Ba2Mn3Sb2O2 (I4/mmm): theory against experiment

### Lattice constant c
| source | value | notes |
|---|---|---|
| expt. | 20.78 Å | tetragonal layered 2322-type, single crystal, 6 K, single-crystal neutron diffraction |
| PBEsol | 21.25 Å | calculated |

### Lattice constant a
| source | value | notes |
|---|---|---|
| expt. | 4.367 Å | - |
| PBEsol | 4.051 Å | calculated |